[DFT-PBEsol] LiSbTe2 (P-421m), (100) surface, 14.6 Å film: electron affinity = 4.43 eV
[PBE+D3(BJ)] WMoS2Se2 (Cm, #8), two-dimensional crystal, 3 monolayers: electron affinity = 4.07 eV
[DFT (LDA)] niobium vanadium oxide NbVO5 (Cm, #8), (010) slab, thickness t = 3.7 Å: electron affinity = 5.06 eV
[DFT-PBE] Bi3SbTe6, two-dimensional crystal: electron affinity = 4.25 eV
[HSE06@PBE] stishovite (silica) (P4_2/mnm, #136), (100) slab, thickness t = 10.5 Å: electron affinity = 3.32 eV; vs observed: SiO2 (amorphous): electron affinity = 0.9 eV (298 K)
[DFT (LDA)] (11-20) HgZnSeTe surface (R3m, #160), thickness t = 6.5 Å: electron affinity = 4.65 eV
[DFT-PBE] (110) Ge2N2O surface (Imm2, #44), thickness t = 11.8 Å: electron affinity = 5.12 eV
[DFT-HSE06] CdTe (cadmium telluride), (110) slab, thickness t = 7.0 Å: electron affinity = 3.38 eV; vs observed: CdTe (zinc blende, F-43m): electron affinity = 4.28 eV (300 K)
[rSCAN] C (carbon) (Ia-3, #206), (001) slab, H-passivated thin film, t = 4.5 Å: electron affinity = 0.89 eV
[HSE06@PBE] (010) monoclinic hafnium oxide surface (P2_1/c, #14), thickness t = 7.7 Å: electron affinity = 1.57 eV; vs observed: HfO2 (phase not stated): electron affinity = 2.5 eV
[DFT-PBE] GeSiO4 (P21), (001) surface, 14.3 Å film: electron affinity = 5.46 eV
[revTPSS] (110) rock-salt calcium selenide surface (Fm-3m, #225), thickness t = 4.2 Å: electron affinity = 2.10 eV; vs observed: CaSe (Fm-3m): electron affinity = 2.32 eV (temperature dependence of conductivity and thermionic emission)
[DFT-PBE] indium gallium phosphide In4GaP5 (R3m, #160), (11-20) slab, thickness t = 6.1 Å: electron affinity = 4.58 eV
[DFT-PBEsol] (010) GaAl3PSb3 surface (Cm, #8), thickness t = 4.2 Å: electron affinity = 3.79 eV
[rVV10] Ge2SSe (P2_1/m, #11), two-dimensional crystal, 2 monolayers: electron affinity = 3.66 eV
[DFT-PBEsol] In5N2P3 (R3m), (11-20) surface, 5.8 Å film: electron affinity = 4.54 eV
[PBE+D3(BJ)] WO2 (R3m), sheet, 2 layers: electron affinity = 4.99 eV
[DFT-PBEsol] (010) GeSnO4 surface (Cmmm, #65), thickness t = 13.1 Å: electron affinity = 6.50 eV
[DFT (LDA)] (11-20) BeGeAs2 surface (R3m, #160), thickness t = 3.8 Å: electron affinity = 4.58 eV
[DFT (LDA)] SnGeSe2 (Pmc2_1, #26), two-dimensional crystal, 3 monolayers (remark: doubtful): electron affinity = 4.65 eV
[RPBE] ZrO2, (100) film, about 8 Å thick: electron affinity = 3.47 eV
[rev-vdW-DF2] platinum palladium sulfide PtPdS4, two-dimensional crystal: electron affinity = 5.20 eV
[vdW-DF-C09] CdI2-type platinum dioxide, two-dimensional crystal, 2 monolayers: electron affinity = 5.73 eV
[DFT-PBE] rock-salt ZnO (Fm-3m), (001) surface, 17.1 Å film: electron affinity = 4.21 eV; vs observed: ZnO (P63mc): electron affinity = 4.2 eV (approximate value)